DFT results

[r2SCAN] rock salt lead monotelluride in Fm3̄m: volume per atom = 34.7 Å3/atom [experiment: volume 33.90 Å³/atom (diffraction)]
[r2SCAN] B1 rubidium fluoride: volume per atom = 22.4 Å3/atom [experiment: volume 22.43 Å³/atom (diffraction)]
[r2SCAN] NbSnS₂ in P6₃/mmc, under 3 GPa pressure: volume per atom = 20.3 Å3/atom [experiment: NbSnS2 (P63/mmc) at ambient pressure: volume 20.78 Å³/atom (diffraction)]
[r²SCAN+rVV10] CdSeO4 in F-43m, at 1.5 GPa: volume per atom = 26.6 Å3/atom
[MACE-MPA-0 (machine-learned potential)] TiNbN₂ in P4/mmm, uniaxially strained by +0.8% along [001]: volume per atom = 10.3 Å3/atom
[SevenNet-0 (machine-learned potential)] MgZnAl₄O₈ in F4̄3m: volume per atom = 9.7 Å3/atom
[SCAN] alpha-disodium disulfide: volume per atom = 22.2 Å3/atom [experiment: NaS (R-3m): volume 26.23 Å³/atom (diffraction)]
[PBE] Zr₃Fe₄Si₄ in Immm: volume per atom = 14.4 Å3/atom
[PET-MAD-S 1.6 (machine-learned potential)] TiTaRu2 in P4/mmm, +1% biaxial strain in the (001) plane: volume per atom = 15.4 Å3/atom
[PBE] Ba₂BiNbO₆ in P4/mmm: volume per atom = 16.5 Å3/atom
[PBE] SnGe2Si2 in R3m, -2.4% biaxial strain in the (0001) plane: volume per atom = 23.7 Å3/atom
[PET-MAD-S 1.6 (machine-learned potential)] InGaN2 in P3m1, at 6 GPa: volume per atom = 13.0 Å3/atom
[PBEsol] Cu₃Mn in Pmmm, (001)-plane biaxial strain: -3%: volume per atom = 11.4 Å3/atom
[PBE+D3(BJ)] W3MoSe4Te4 in Pmm2, +3% biaxial strain in the (010) plane: volume per atom = 23.2 Å3/atom
[PBEsol] wurtzite BeO in P63mc, +2.4% biaxial strain in the (10-10) plane: volume per atom = 7.1 Å3/atom [experiment: unstrained BeO (P63mc): volume 6.90 Å³/atom (diffraction)]
[PBE+U] Rb₄CoVO₆ in Amm2: volume per atom = 17.7 Å3/atom